Calculated properties

zircon-type CrO4Y; rev-vdW-DF2; volume per atom: 13.2 Å3/atom; vs measured: volume 13.17 Å³/atom (diffraction)
γ-CuTi-type AgTi; MACE-MPA-0 (a learned potential that was trained on PBE), at its own relaxed structure and not DFT's; volume per atom: 17.6 Å3/atom; vs measured: AgTi (P4/mmm): volume 17.17 Å³/atom (diffraction)
CsCl-type BrCs (space group No. 221); r2SCAN0; volume per atom: 40.0 Å3/atom
monoclinic P2Se6Sn2 (space group No. 14); r2SCAN+rVV10; volume per atom: 25.8 Å3/atom; vs measured: volume 25.25 Å³/atom (diffraction)
Fe2(SeO3)3 (space group P63/m); optB86b-vdW; volume per atom: 14.1 Å3/atom; vs measured: volume 14.04 Å³/atom (293 K, diffraction)
Fe3Si (space group Fm-3m); HSE06+D3; volume per atom: 11.6 Å3/atom; vs measured: volume 11.24 Å³/atom (diffraction)
cubic Mg2Pb intermetallic (space group No. 225); vdW-DF2; volume per atom: 29.6 Å3/atom; vs measured: volume 26.38 Å³/atom (293 K, diffraction)
orthorhombic PdS2; PBE+D3; volume per atom: 18.2 Å3/atom; vs measured: volume 18.99 Å³/atom (diffraction)
tetragonal Cl4OW (space group No. 79); r²SCAN; volume per atom: 25.2 Å3/atom; vs measured: volume 23.94 Å³/atom (diffraction)
cubic lanthanum boride (LaB6) (space group No. 221); revPBE; volume per atom: 10.4 Å3/atom; vs measured: volume 10.26 Å³/atom (diffraction)
monoclinic CsLaO12P4 (space group No. 4); vdW-DF3-opt2; volume per atom: 16.4 Å3/atom; vs measured: volume 16.23 Å³/atom (293 K, diffraction)
carlinite (STl2); vdW-DF3-opt2; volume per atom: 29.5 Å3/atom; vs measured: volume 28.71 Å³/atom (diffraction)
hexagonal Hf5Sn3 intermetallic (space group No. 193); HSE; volume per atom: 21.9 Å3/atom; vs measured: volume 21.79 Å³/atom (diffraction)
trigonal thallium silver selenide (TlAgSe2) (space group No. 162); revTPSS; volume per atom: 27.9 Å3/atom; vs measured: volume 28.01 Å³/atom (diffraction)
B2 AgY; B3LYP; volume per atom: 24.9 Å3/atom; vs measured: volume 23.52 Å³/atom (diffraction)
trigonal CaMg2Bi2 intermetallic (space group No. 164); vdW-DF3-opt2; volume per atom: 29.7 Å3/atom; vs measured: volume 29.76 Å³/atom (diffraction)